Computed values

Crystal; Symmetry; System; Theory; Calculated band-gap energy [eV]; experiment
ScTiNi2Sn2; R3m; -; r²SCAN+rVV10; 0.00; -
MgRuO4; P2/c; -; DFT-HSE06; 1.40; -
Hg2CdS3; Cc; -; HSE06 with spin-orbit coupling; 0.94; -
Ag2ZnIn2S5; Cm; -; DFT-HSE06; 1.26; -
CsSrLaF6; P-6; -; PBE0; 9.53; -
α-P4S4; -; -; DFT-HSE06; 2.93; -
tetragonal SrMoO4; -; start: r²SCAN; GW (G0W0@r²SCAN); 6.23; -
Mg4MnSe5; I-4; -; DFT-HSE06; 3.35; -
Mg6IrBi2; P-62m; -; DFT-r2SCAN; 0.00; -
CsHg3Bi; I4mm; -; r²SCAN+rVV10; 0.00; -
Ca2NiAlO5; Ima2; -; DFT-r2SCAN; 0.00; -
K5AsS4Br2; Amm2; -; DD-RSH-CAM with spin-orbit coupling; 5.20; -
GdPd; Cmcm; -; DFT-r2SCAN; 0.00; -
Ag2SiTe2S; Cmc21; -; r²SCAN+rVV10; 0.85; -
ZnSnF4; P-1; -; r²SCAN+rVV10; 3.32; -
phenacite-type Zn2GeO4; -; -; DFT-HSE06; 4.10; band gap = 4.6 eV (willemite)
pyrite-type MgTe2; -; -; DD-r²SCANH with spin-orbit coupling; 1.85; -
langasite-type Sr3Ga3TaSi2O14; -; -; DFT-r2SCAN; 4.70; -
ZrGe2O6; P42/mnm; -; DD-r²SCANH with spin-orbit coupling; 5.44; -
ordered Cd0.75Zn0.25S; P-43m; -; DD-RSH-CAM with spin-orbit coupling; 2.98; -
BiSc(PO4)2; I-4m2; -; DFT-HSE06; 4.87; -
Ca3In2O6; Pbam; -; DFT-HSE06; 3.33; -
zircon-type YAsO4; I41/amd; -; DFT-HSE06; 6.10; -
SrTa2O6; Pnma; -; DFT-HSE06; 4.86; band gap = 4.4 eV (powder, diffuse-reflection absorption spectroscopy)